Calculated properties

- scheelite-type CaMoO4: DD-RSH-CAM with spin-orbit coupling theoretical electronic band gap 6.42 eV [measured: band gap 3.79 eV (tetragonal scheelite, powder, UV-vis diffuse reflectance)]
- rhombohedral ZnGa4As4S (R3m): DFT-HSE06 theoretical electronic band gap 1.42 eV
- cubic Sm2Sn2O7 (Fd-3m): DFT-HSE06 (remark: 4f levels left out) theoretical electronic band gap 4.51 eV
- gamma''-NbNi3 (I4/mmm): DFT-r2SCAN theoretical electronic band gap 0.00 eV